Computed values

We ran PBE on HfTaSi4 [F222] and found that its average volume per atom is 15.4 Å^3/atom.
When Ni2Ag3Cu2Ga [Pmmm] is calculated with PBE, the average volume per atom is 14.2 Å^3/atom.
When TiNb₃Ru₄ [Cmmm, no. 65] (uniaxially strained by -2% along [100]) is calculated with PBE, the average volume per atom is 15.5 Å^3/atom.
We ran PBE on HfWN₂ [P6̄, no. 174] ((0001)-plane biaxial strain: +1.6%) and found that its average volume per atom is 11.9 Å^3/atom.
Measurements on InP (F-43m) find a volume of 25.41 Å³/atom (diffraction). When InP is calculated with PBEsol, the average volume per atom is 25.3 Å^3/atom.
When MoRu2Pt2Al4 [P3m1] is calculated with r2SCAN, the average volume per atom is 17.1 Å^3/atom.
When TiTa₂Nb₃N₆ [P3m1, no. 156] is calculated with PET-MAD-S 1.6 (machine-learned potential), the average volume per atom is 10.7 Å^3/atom.
When SbTaAs₂Cl₂ [P3m1, no. 156] (P = 4 GPa) is calculated with PBE+D3(BJ), the average volume per atom is 20.7 Å^3/atom.
When SnGeSTe [R3m, no. 160] is calculated with PET-OMat-S (machine-learned potential), the average volume per atom is 27.2 Å^3/atom.
When TiTaSi₄ [F222, no. 22] ((010)-plane biaxial strain: +1%) is calculated with PET-OMat-S (machine-learned potential), the average volume per atom is 14.7 Å^3/atom.
We ran r2SCAN on Mg₃FeSi₂O₈ [Pmc2₁, no. 26] ((001)-plane biaxial strain: +2%) and found that its average volume per atom is 10.7 Å^3/atom.
When Nb₄Ag [I4/mmm, no. 139] is calculated with PBEsol, the average volume per atom is 17.4 Å^3/atom.
When WMoSe3Te [P3m1] (-4.5% uniaxial strain along [1-100]) is calculated with SevenNet-l3i5+D3(BJ) (machine-learned potential), the average volume per atom is 20.7 Å^3/atom.
When Cu2CdSnSe4 (I-42m) is measured, the volume is 24.26 Å³/atom (diffraction). When stannite Cu₂CdSnSe₄ [I4̄2m, no. 121] is calculated with PET-OMAD-S (machine-learned potential), the average volume per atom is 24.0 Å^3/atom.
We ran revPBE on LiCrAsBr [P3m1, no. 156] and found that its average volume per atom is 20.5 Å^3/atom.
As measured, unstrained NiSi (Pnma) has a volume of 12.15 Å³/atom (diffraction). When B20 NiSi [P2₁3, no. 198] ((001)-plane biaxial strain: +0.8%) is calculated with LDA, the average volume per atom is 10.9 Å^3/atom.